DFT results

When orthorhombic Ir1 O8 Ru2 V1 [Imm2] (at 10 GPa) is calculated with r²SCAN, the length of lattice vector a is 6.288 Å, the b lattice parameter is 6.334 Å, the unit-cell edge length c is 6.006 Å, the crystallographic density D_x is 7.959 g/cm3, the mean distance to the closest neighbouring atom is 1.891 Å and the average V-site bond length (6 nearest neighbors) is 1.889 Å.
As measured, unstrained CuGaO2 (R-3m) has a density of 6.034 g/cm³ (X-ray). We ran rev-vdW-DF2 on CuGaO2 [Cmc21] (+0.75% biaxial strain in the (001) plane) and found that its length of lattice vector a is 3.249 Å, its b lattice parameter is 5.629 Å, its unit-cell edge length c is 10.63 Å, its crystallographic density D_x is 5.649 g/cm3, its mean distance to the closest neighbouring atom is 1.911 Å and its shortest O–neighbor distance in the first coordination shell is 1.838 Å.
We ran GGA-PBEsol on Ti3Nb2Cr3N8 [Pm] (+1.2% biaxial strain in the (010) plane) and found that its length of lattice vector a is 5.279 Å, its b lattice parameter is 2.964 Å, its unit-cell edge length c is 9.801 Å, its crystallographic density D_x is 6.580 g/cm3, its mean distance to the closest neighbouring atom is 2.074 Å and its shortest Ti–neighbor distance in the first coordination shell is 2.068 Å.
We ran r²SCAN on trigonal Cd2 Hg1 Se1 Te2 [P3m1] (biaxially strained by +0.75% in the (0001) plane) and found that its length of lattice vector a is 4.596 Å, its unit-cell edge length c is 11.03 Å, its crystallographic density D_x is 6.254 g/cm3, its mean distance to the closest neighbouring atom is 2.757 Å, its shortest Te–neighbor distance in the first coordination shell is 2.825 Å and its maximum distance from Te to its first-shell neighbors is 2.844 Å.
We ran GGA-PBEsol on tetragonal Cd2 Zr1 [I4/mmm] (biaxially strained by +1.5% in the (001) plane) and found that its length of lattice vector a is 3.165 Å, its unit-cell edge length c is 12.40 Å, its crystallographic density D_x is 8.452 g/cm3, its mean distance to the closest neighbouring atom is 3.023 Å, its shortest Zr–neighbor distance in the first coordination shell is 3.069 Å and its maximum distance from Zr to its first-shell neighbors is 3.165 Å.
When cubic Cu2 Ru1 [Fm-3m] is calculated with GGA-PBE, the length of lattice vector a is 5.747 Å, the crystallographic density D_x is 7.985 g/cm3 and the mean distance to the closest neighbouring atom is 2.488 Å.
We ran GGA-PBEsol on trigonal Co4 Fe1 Mn1 Ni2 [P3m1] (biaxially strained by -2% in the (0001) plane) and found that its length of lattice vector a is 2.404 Å, its unit-cell edge length c is 16.13 Å, its crystallographic density D_x is 9.540 g/cm3, its mean distance to the closest neighbouring atom is 2.396 Å, its shortest Mn–neighbor distance in the first coordination shell is 2.371 Å and its maximum distance from Mn to its first-shell neighbors is 2.456 Å.
We ran GGA-PBE on orthorhombic Cd1 Hg1 S1 Te1 [Pmm2] (biaxially strained by +1% in the (001) plane) and found that its length of lattice vector a is 4.510 Å, its b lattice parameter is 4.520 Å, its unit-cell edge length c is 12.31 Å, its crystallographic density D_x is 6.255 g/cm3, its mean distance to the closest neighbouring atom is 2.707 Å and its shortest S–neighbor distance in the first coordination shell is 2.608 Å.
When orthorhombic Ge5 S1 Se2 Te2 [Imm2] is calculated with GGA-PBEsol, the length of lattice vector a is 3.972 Å, the b lattice parameter is 5.702 Å, the unit-cell edge length c is 20.49 Å, the crystallographic density D_x is 5.786 g/cm3 and the mean distance to the closest neighbouring atom is 2.679 Å.
When orthorhombic ordered GeS0.5Se0.5 [Pmn21] (biaxially strained by +3% in the (010) plane) is calculated with rev-vdW-DF2, the length of lattice vector a is 3.899 Å, the b lattice parameter is 21.31 Å, the unit-cell edge length c is 4.495 Å, the crystallographic density D_x is 4.558 g/cm3, the mean distance to the closest neighbouring atom is 2.505 Å and the shortest Ge–neighbor distance in the first coordination shell is 2.435 Å.
We ran GGA-PBEsol on CrTiCN [R3m] (remark: not the ground state) and found that its length of lattice vector a is 2.959 Å, its unit-cell edge length c is 14.17 Å, its crystallographic density D_x is 5.833 g/cm3, its mean distance to the closest neighbouring atom is 2.047 Å, its shortest N–neighbor distance in the first coordination shell is 2.084 Å and its maximum distance from N to its first-shell neighbors is 2.098 Å.
Measurements on NaPb3 (Pm-3m) find a = 4.888 Å. When L12 NaPb3 is calculated with GGA-PBEsol, the length of lattice vector a is 4.850 Å, the crystallographic density D_x is 9.381 g/cm3 and the mean distance to the closest neighbouring atom is 3.430 Å.
When monoclinic C1 Ge3 Si2 [Cm] is calculated with GGA-PBEsol, the length of lattice vector a is 10.39 Å, the b lattice parameter is 3.627 Å, the unit-cell edge length c is 12.09 Å, the crystallographic density D_x is 4.175 g/cm3, the mean distance to the closest neighbouring atom is 2.120 Å and the β (conventional cell) is 92.69 degrees.
When TaNiSi2 [I4/mmm] (at 2.5 GPa) is calculated with GGA-PBEsol, the length of lattice vector a is 3.619 Å, the unit-cell edge length c is 8.005 Å, the crystallographic density D_x is 9.372 g/cm3, the mean distance to the closest neighbouring atom is 2.559 Å, the shortest Si–neighbor distance in the first coordination shell is 2.559 Å and the maximum distance from Si to its first-shell neighbors is 2.698 Å.
We ran PBE+D3(BJ) on Be3CS [P3m1] (-2.4% biaxial strain in the (0001) plane) and found that its length of lattice vector a is 3.048 Å, its unit-cell edge length c is 5.961 Å, its crystallographic density D_x is 2.462 g/cm3, its mean distance to the closest neighbouring atom is 1.875 Å, its shortest Be–neighbor distance in the first coordination shell is 1.831 Å and its maximum distance from Be to its first-shell neighbors is 2.337 Å.
When LaHO2 (P21/m) is measured, the density is 5360 kg/m³ (monoclinic). When LaHO2 [P21/m] is calculated with r²SCAN, the length of lattice vector a is 4.443 Å, the b lattice parameter is 3.935 Å, the unit-cell edge length c is 6.413 Å, the crystallographic density D_x is 5.335 g/cm3, the mean distance to the closest neighbouring atom is 1.684 Å and the β (conventional cell) is 107.3 degrees.
Experimentally, unstrained TiFeO3 (ilmenite, R-3) has a = 5.09, c = 14.07 Å and a density of 4.75 g/cm³ (specific gravity of mineral). When ilmenite (TiFeO3) (biaxially strained by +1% in the (0001) plane) is calculated with GGA-PBE, the length of lattice vector a is 5.141 Å, the unit-cell edge length c is 13.96 Å, the crystallographic density D_x is 4.730 g/cm3, the mean distance to the closest neighbouring atom is 1.947 Å, the shortest Ti–neighbor distance in the first coordination shell is 1.916 Å and the maximum distance from Ti to its first-shell neighbors is 2.104 Å.
When monoclinic ordered SnS1.25Te0.75 [Cm] (biaxially strained by -1.5% in the (100) plane) is calculated with PBE+D3(BJ), the length of lattice vector a is 25.67 Å, the b lattice parameter is 3.751 Å, the unit-cell edge length c is 6.517 Å, the crystallographic density D_x is 5.514 g/cm3, the mean distance to the closest neighbouring atom is 2.673 Å and the shortest S–neighbor distance in the first coordination shell is 2.582 Å.
When trigonal Cd1 Ge2 Si1 Te5 [P3m1] (biaxially strained by -0.8% in the (0001) plane) is calculated with rev-vdW-DF2, the length of lattice vector a is 4.101 Å, the unit-cell edge length c is 16.71 Å, the crystallographic density D_x is 6.303 g/cm3, the mean distance to the closest neighbouring atom is 2.877 Å, the shortest Si–neighbor distance in the first coordination shell is 2.771 Å and the maximum distance from Si to its first-shell neighbors is 3.010 Å.
When cubic P1 Pb2 S6 Sc1 [Fm-3m] is calculated with GGA-PBEsol, the length of lattice vector a is 9.357 Å, the crystallographic density D_x is 5.535 g/cm3, the mean distance to the closest neighbouring atom is 2.462 Å, the shortest Sc–neighbor distance in the first coordination shell is 2.458 Å and the maximum distance from Sc to its first-shell neighbors is 2.458 Å.
When hexagonal S1 Te1 W1 [P-6m2] (at 1.5 GPa) is calculated with PBE+D3(BJ), the length of lattice vector a is 3.291 Å, the unit-cell edge length c is 12.74 Å, the crystallographic density D_x is 9.549 g/cm3, the mean distance to the closest neighbouring atom is 2.564 Å, the shortest Te–neighbor distance in the first coordination shell is 2.690 Å and the maximum distance from Te to its first-shell neighbors is 2.690 Å.
We ran GGA-PBEsol on tetragonal Co1 Fe6 Ni5 [P4/mmm] (biaxially strained by +3% in the (001) plane) and found that its length of lattice vector a is 3.609 Å, its unit-cell edge length c is 10.16 Å, its crystallographic density D_x is 8.628 g/cm3, its mean distance to the closest neighbouring atom is 2.470 Å, its shortest Fe–neighbor distance in the first coordination shell is 2.460 Å and its maximum distance from Fe to its first-shell neighbors is 2.552 Å.
We ran GGA-PBE on MgZrF6 [Fm-3m] and found that its length of lattice vector a is 8.056 Å, its crystallographic density D_x is 2.916 g/cm3, its mean distance to the closest neighbouring atom is 2.005 Å, its shortest Mg–neighbor distance in the first coordination shell is 2.002 Å and its maximum distance from Mg to its first-shell neighbors is 2.002 Å.
When orthorhombic C1 Re2 Si1 Y1 [Cmcm] (uniaxial strain ε = +0.5% along [001]) is calculated with r²SCAN, the length of lattice vector a is 3.935 Å, the b lattice parameter is 10.85 Å, the unit-cell edge length c is 7.293 Å, the crystallographic density D_x is 10.70 g/cm3, the mean distance to the closest neighbouring atom is 2.204 Å and the shortest Si–neighbor distance in the first coordination shell is 2.471 Å.
When monoclinic Hg4 S1 Se1 Te2 [Pm] (Pm site ordering, fraction of unlike pairs = 62%) is calculated with GGA-PBEsol, the length of lattice vector a is 6.254 Å, the b lattice parameter is 4.437 Å, the unit-cell edge length c is 8.892 Å, the crystallographic density D_x is 7.865 g/cm3 and the mean distance to the closest neighbouring atom is 2.659 Å.
We ran r²SCAN+D3(BJ) on tetragonal Mg1 O6 Sn5 [P4mm] and found that its length of lattice vector a is 3.820 Å, its unit-cell edge length c is 14.24 Å, its crystallographic density D_x is 5.706 g/cm3, its mean distance to the closest neighbouring atom is 2.154 Å, its shortest Sn–neighbor distance in the first coordination shell is 2.199 Å and its maximum distance from Sn to its first-shell neighbors is 2.248 Å.
In experiments on Fe3C (Pnma), a = 5.084, b = 6.738, c = 4.514 Å (60 K, diffraction, on the paper's own axes) and the density is 7.64 g/cm³ (cementite). When cementite (Fe3C) [Pnma] is calculated with r²SCAN, the length of lattice vector a is 5.183 Å, the b lattice parameter is 6.533 Å, the unit-cell edge length c is 4.553 Å, the crystallographic density D_x is 7.735 g/cm3 and the mean distance to the closest neighbouring atom is 2.020 Å.
We ran PBE+U on Li4Fe3CoO8 [C2/m] and found that its length of lattice vector a is 10.30 Å, its b lattice parameter is 5.885 Å, its unit-cell edge length c is 5.091 Å and its β (conventional cell) is 109.3 degrees.
We ran GGA-PBE on orthorhombic Ba1 K2 Si4 [Ima2] (biaxially strained by +0.75% in the (001) plane) and found that its length of lattice vector a is 10.11 Å, its b lattice parameter is 19.34 Å, its unit-cell edge length c is 8.916 Å, its crystallographic density D_x is 2.498 g/cm3, its mean distance to the closest neighbouring atom is 2.810 Å and its shortest Si–neighbor distance in the first coordination shell is 2.407 Å.
When tetragonal Ni1 Si2 Ti1 [P4/mmm] is calculated with GGA-PBEsol, the length of lattice vector a is 3.771 Å, the unit-cell edge length c is 3.497 Å, the crystallographic density D_x is 5.434 g/cm3, the mean distance to the closest neighbouring atom is 2.571 Å, the shortest Si–neighbor distance in the first coordination shell is 2.571 Å and the maximum distance from Si to its first-shell neighbors is 2.666 Å.
We ran GGA-PBEsol on tetragonal Cd2 Hg1 Te3 [I-4m2] (biaxially strained by -1.6% in the (001) plane) and found that its length of lattice vector a is 4.537 Å, its unit-cell edge length c is 19.82 Å, its crystallographic density D_x is 6.579 g/cm3, its mean distance to the closest neighbouring atom is 2.804 Å, its shortest Hg–neighbor distance in the first coordination shell is 2.811 Å and its maximum distance from Hg to its first-shell neighbors is 2.811 Å.
We ran PBE+U on hexagonal Ba3 O9 V2 W1 [P63/mmc] and found that its length of lattice vector a is 5.802 Å and its unit-cell edge length c is 14.41 Å.